Simulation summary

| Crystal | Space group | Case | measured | Functional | Remark | Result |
|---|---|---|---|---|---|---|
| (001) MnMo5Nb6 surface | Immm, No. 71 | film 20.2 angstroms in thickness | - | r2SCAN | - | density of states within about 0.2 eV of the Fermi energy 0.707 states/eV per atom |
| Ta3S4 | P63/m | (0001) surface, 5.0 Å film | - | r2SCAN | - | density of states within about 0.2 eV of the Fermi energy 0.414 states/eV per atom |
| MnRhSb | F-43m | - | volume 19.34 Å³/atom (diffraction) | LAK | - | V/N 20.0 A^3/atom |
| (10-10) PtTi6Ge2 surface | P-62m, No. 189 | film 18.6 angstroms in thickness | - | LDA | - | workfunction 3.75 eV |
| Co6Sc2B | Fm-3m, No. 225 | V_{Co}^{0} center, supercell size: 36 atoms, reference: pure elements | - | HSE06 | doubtful: it includes the strain energy of another functional's geometry | E_f -9.32 eV |
| thallous bromide (TlBr) | P63/mmc, No. 194 | (10-10)-oriented surface, film 11.6 angstroms in thickness | bulk TlBr (Pm-3m): band gap 2.8 eV | HSE06 | - | computed bandgap 3.26 eV |
| (110) c-boron arsenide surface | - | film 6.8 angstroms in thickness | - | LDA | - | ionization potential 5.50 eV |
| Mo4Ta2C5 | P1, No. 1 | - | - | PBEsol | - | density of states within about 0.4 eV of the Fermi energy 0.455 states/eV per atom; formation energy referenced to the C2/m phases of Mo6C5 and Ta6C5 -9.189 meV atom⁻¹ |
| Ni5PtGeSi5 | Pm, No. 6 | V_{Ni}^{0} center (site 4 of 5), supercell size: 24 atoms, reference: pure elements | - | LDA | doubtful: it includes the strain energy of another functional's geometry | E_f 1.65 eV |
| zinc-blende magnesium telluride | - | Na_{Mg} center, 1 out of 16 | - | PBEsol | doubtful | total magnetic moment per cell 0.984 μ_B |
| CdO | Fm-3m | Lu substituting for Cd, 6.25% Lu | - | rMS-RPBEl | - | density of states within about 0.4 eV of the Fermi energy 0.039 states/eV per atom |
| ZrRuRhGa | F-43m | (110) surface, 8.8 Å film | - | SCAN+rVV10 | doubtful: it includes the strain energy of another functional's geometry | surface energy per unit area 2.41 J m-2 |
| Ce4Te3SeF4 | I4mm, No. 107 | - | - | PBEsol | - | heat of formation -2.52 eV/atom |
| (001) B20 nickel monosilicide surface | - | film 4.5 angstroms in thickness | - | r²SCAN+rVV10 | doubtful | density of states within about 0.2 eV of the Fermi energy 0.396 states/eV per atom |
| BaSb2P | C2/m, No. 12 | - | - | HSE06 | - | average bond length from Sb to its 2 closest atoms 2.685 angstrom |
| Ni6LaSi4 | P-6m2, No. 187 | Ga_{Si} center (9-fold site), 1 out of 12 | - | r²SCAN+rVV10 | - | density of states within about 0.4 eV of the Fermi energy 0.538 states/eV per atom |
| (100) PtCoZr4 surface | I422, No. 97 | film 13.0 angstroms in thickness | - | LDA | - | workfunction 2.56 eV |
| VAgF6 | C2/m, No. 12 | - | - | PBEsol | without LO-TO splitting | highest optical phonon frequency at Γ 621 cm-1 |
| CoRuMnSi | F-43m, No. 216 | V_{Co}^{0} center, supercell size: 32 atoms, reference: pure elements | - | r2SCAN | doubtful | E_f 1.59 eV |
| CdSbI | P21/m, No. 11 | atomically thin sheet, layer number N = 1 | - | HSE06+D3(BJ) | - | ionization potential 5.61 eV |
| (100) Zn2PdLaSi surface | Imm2, No. 44 | film 8.5 angstroms in thickness | - | r²SCAN+SOC | - | workfunction 3.36 eV |
| (100) Ir2Si surface | Pnma, No. 62 | film 5.3 angstroms in thickness | - | HSE06 | doubtful | density of states within about 0.2 eV of the Fermi energy 0.457 states/eV per atom |
| Si7C | Pm, No. 6 | As_{Si} center (site 2 of 7), 1 out of 28 | - | AM05 | - | density of states within about 0.4 eV of the Fermi energy 0.154 states/eV per atom |
| CuAu5Ca6 | C2/m, No. 12 | - | - | r²SCAN+SOC | - | density of states within about 0.4 eV of the Fermi energy 0.573 states/eV per atom |